Calculated properties

Q: What does GGA-PBE give for trigonal AlGaPSb (P3m1)?
A: The cell volume per atom is 25 Å3/atom.

Task: estimate the GGA-PBEsol result for NiAs-type nickel(II) telluride(10-10) (10.3 Å thick layer).
Answer: average DOS within approximately ±0.2 eV of the Fermi level 0.604 states/eV per atom

Q: What does GGA-PBEsol give for neutral interstitial O (O_i) in NaCl-type cerium arsenide (periodic cell with 32 atoms)?
A: The max. displacement of host atoms is 0.290 angstrom.

Q: What does GGA-PBEsol give for a N dopant on a C site (N_C) (next to 6 Zr) in rhombohedral Zr2Hf3C5 (R-3m) (20% N doping)?
A: The average DOS within approximately ±0.4 eV of the Fermi level is 0.166 states/eV per atom.

Q: What does MACE-MPA-0 (machine-learned potential) give for B4 zinc oxide?
A: The cell volume per atom is 12 Å3/atom.
Measurements on it find a volume of 11.80 Å³/atom (diffraction).

Task: estimate the GGA-PBE result for tetragonal GeSi4C5 (I-4m2).
Answer: cell volume per atom 11 Å3/atom

Q: What does PET-OMAD-S (machine-learned potential) give for a neutral W vacancy (V_W) in tetragonal TiWO4 (P-421m) (24 atoms per supercell, pure elements as reference)?
A: The E_form is 1.3 eV.

Task: estimate the GGA-PBEsol result for a neutral Mo vacancy (site 2 of 2) in delta-MoN (P63mc) (32-atom cell).
Answer: average displacement of first-nearest-neighbor atoms away from the defect site 0.000 angstrom and max. displacement of host atoms 0.124 angstrom

Q: What does r²SCAN give for an Al dopant on a Ge site (Al_Ge) in a sheet of Sb2Ge3O9 (site fraction 1/6)?
A: The VBM depth below vacuum is 6.5 eV.

Q: What does AM05 give for a neutral Hf vacancy (V_Hf) (site 1 of 2) in tetragonal ZrHf3O8 (I-42m) (24 atoms per supercell, pure elements as reference) (remark: doubtful: it includes the strain energy of another functional's geometry)?
A: The E_form is 16.9 eV.

Task: estimate the r²SCAN result for monoclinic MoWSi4(010) (P21/m) (4.6 Å thick layer) (remark: doubtful: it includes the strain energy of another functional's geometry).
Answer: surface formation energy 2.3 J/m2

Task: estimate the MACE-MPA-0 (machine-learned potential) result for monoclinic La4S5O (Cm) (remark: without LO-TO splitting).
Answer: highest optical phonon frequency at Γ 424 cm⁻¹

Q: What does DFT-LDA give for trigonal ZnCd3S4 (P3m1) (with -2.4% equibiaxial strain parallel to (0001) in the ordered crystal's frame)?
A: The lattice constant a is 3.874 angstrom and the unit-cell edge length c is 13.49 angstrom.

Q: What does DFT-LDA give for the (001) surface of ZnAl2 (Immm) (8.5 Å film)?
A: The average DOS within approximately ±0.2 eV of the Fermi level is 0.358 states/eV per atom.

Q: What does PET-OMAD-S (machine-learned potential) give for W2MoS6O3 (Cmmm)?
A: The GH is 62.03 GPa, the isotropic Young's modulus in the Voigt–Reuss–Hill (VRH) scheme is 154.2 GPa, the highest phonon frequency at q = 0 for the cell used in the calculation is 596.0 cm⁻¹, the polycrystalline Poisson's ratio ν (Hill average) is 0.243, the longitudinal sound speed in the polycrystalline material is 6.495 km/s and the polycrystalline transverse sound velocity is 3.786 km/s.

Task: estimate the rVV10 result for a 2D slab of 1T-chromium ditelluride (layer count 1).
Answer: average DOS within approximately ±0.2 eV of the Fermi level 0.624 states/eV per atom, spin polarization near EF 65.76 % and maximum site-projected spin moment 2.656 μ_B